orthorhombic Br₃CsPb (space group Pnma, no. 62) by MACE-MPA-0 (machine-learned potential) → average volume per atom 41 Å3/atom; vs measured: volume 39.66 Å³/atom (293 K, diffraction)
CdSbS3 (space group C2/m) by PBE+D3(BJ) → mean bond length between the S site and its 3 nearest neighbours 2.613 angstrom
Ag5CuSn2 (space group Pmm2), +1.2% uniaxial strain along [100] by PBE → lattice parameter along the a axis 4.841 angstrom, length of lattice vector b 5.928 angstrom, c lattice constant 5.221 angstrom, mass density 9.312 g cm⁻³, mean nearest-neighbor separation 2.919 angstrom, shortest bond length from Sn to its first coordination sphere 2.929 angstrom
MgZn2Se3 (space group P3m1) by MACE-MPA-0+D3(BJ) (machine-learned potential) → lowest optical-branch frequency at the BZ center (negative for an imaginary mode) 25.82 cm^-1
ordered Mg₀.₃₇₅Zn₀.₆₂₅Te (space group Pmm2, no. 25), Pmm2-ordered, unlike-pair fraction 54% by r2SCAN → average electron effective mass 0.15 m_0
cubic perovskite SrCoO3 (space group Pm-3m), -0.8% biaxial strain in the (001) plane by PBE → D(E) averaged from about 0.2 eV below to about 0.2 eV above E_F 0.680 states/eV per atom, degree of spin polarisation around E_F -74.43 %, highest spin moment of any atom 1.847 μB, energy difference ΔE with respect to the unstrained lattice 0.620 meV atom⁻¹, mean in-plane stress (negative in compression) -1.307 GPa; vs measured: unstrained SrCoO3 (cubic perovskite, Pm-3m): ordered moment 2.1 μB (polycrystal, for Co, electrochemical synthesis)
F₃LiV (space group R-3, no. 148) by mBJ → magnetic moment 0.0 Bohr magnetons per atom
orthorhombic perovskite BaO₃Ti by revPBE (remark: doubtful: it includes the strain energy of another functional's geometry) → ΔE (vs. P4mm phase) -2.73 meV atom⁻¹
HfSe₆Sn₂, 2D sheet, both in-plane lattice constants changed by +1.5% by PW91 → computed minimum vertical band gap 0.819 eV
Cu₂HIO (space group Pnma, no. 62) by PBEsol → average electron effective mass 0.21 m_0
AgCl₆Cs₂La (space group Fm-3m, no. 225) by PET-MAD-S 1.6 (machine-learned potential) → average volume per atom 33 Å3/atom
ClNa by GW (G₀W₀@PBE) → computed minimum vertical band gap 8.038 eV; vs measured: band gap 8.5 eV
ordered Hf₀.₅Zr₀.₅SiO₄ (space group C222, no. 21), -1% uniaxial strain parallel to [100] by HSE06@PBE → computed minimum vertical band gap 5.454 eV
ordered GaSbS₁.₅TeSe₀.₅, 2D sheet by GLLB-SC → reciprocal of the direction-averaged inverse hole effective mass 0.269 m_0
ordered Cd₀.₅Zn₀.₅O (space group Cm, no. 8), ε_biax = -1.5% in the (001) plane by r2SCAN → lattice parameter along the a axis 12.30 angstrom, length of lattice vector b 3.350 angstrom, c lattice constant 8.319 angstrom, mass density 6.282 g cm⁻³, mean nearest-neighbor separation 2.021 angstrom, shortest bond length from O to its first coordination sphere 1.957 angstrom
NbO₈Ti₂Zr (space group C222, no. 21) by HSE06 → highest spin moment of any atom 0.443 μB
MgZn5O6 (space group P3m1) by PBE → average electron effective mass 0.18 m_0
ordered Ga₀.₂₅Al₀.₇₅ (space group C2/m, no. 12), ε_biax = +3% in the (001) plane by revPBE → average volume per atom 18 Å3/atom
Bi2Se3, sheet by PBE → conduction band minimum below the vacuum level 5.1 eV
trigonal F₆GeK₂, +1.5% uniaxial strain parallel to [0001] by PBEsol → average volume per atom 14 Å3/atom; vs measured: unstrained F6GeK2 (P-3m1): volume 14.13 Å³/atom (diffraction)
wurtzite GaP (space group P63mc), +1% biaxial strain in the (10-10) plane by CHGNet 0.3.0 (machine-learned potential) → lowest optical-branch frequency at the BZ center (negative for an imaginary mode) 69.17 cm^-1
Cd₂HgS₃ (space group P3m1, no. 156), ε_biax = +2% in the (0001) plane by PBE (remark: doubtful: the gap is so narrow that the bands may be inverted) → reciprocal of the direction-averaged inverse hole effective mass 0.138 m_0
SnSi2CGe2 (space group Imm2), +2.4% uniaxial strain along [010], other dimensions held by MS2 → computed energy band gap 0.2 eV
Co₃Fe₃S₈ (space group R-3m, no. 166) by LDA → D(E) averaged from about 0.4 eV below to about 0.4 eV above E_F 0.860 states/eV per atom, degree of spin polarisation around E_F -28.48 %, highest spin moment of any atom 1.371 μB